Computed values

crystal	symmetry	case	theory	remark	mean atomic volume [Å³/atom]	experiment
MgCdPt2In2	P-4m2	-	GGA-PBEsol	-	21.1	-
NaLuSe2	R-3m	-	BLYP+U	-	26.4	-
Ti3In	I4/mmm	uniaxial [001] strain of +1%	HSE06	-	18.0	-
RbKBr2	R-3m	-	r²SCAN0+SOC	-	38.5	-
Sc2InAlN4	R-3m	-	MS1	-	11.1	-
ZrAuIn	F-43m	-	GGA-PBEsol	-	22.1	-
Hf3VP4	P3m1	-	LDA	-	16.2	-
Ba2PdGe	R3m	-	HSE12	-	40.4	-
NbIrTiAl	F-43m	-	GGA-PBEsol	not the ground state	15.4	-
Ni5SiP	P4/mmm	-	GGA-PBEsol	-	10.8	-
In5Ga2As3Sb4	R3m	-	GGA-PBEsol	-	30.2	-
anti-NiAs-type niobium(III) nitride	-	uniaxial [1-100] strain of +0.75%	HISS	-	10.4	unstrained NbN (P63/mmc): volume = 10.55 Å³/atom (diffraction)
BAl4Sb5	Cm	-	GGA-PBEsol	-	26.6	-
Nb4Mo	I4/m	-1% (001) biaxial strain	HSEsol	-	16.8	-
ordered Sn0.3Ge0.7	R3m	-	HSE06	-	26.5	-
tungsten sulfide tetrachloride	P-1	-	r²SCAN+D3(BJ)	-	25.9	volume = 26.27 Å³/atom (diffraction)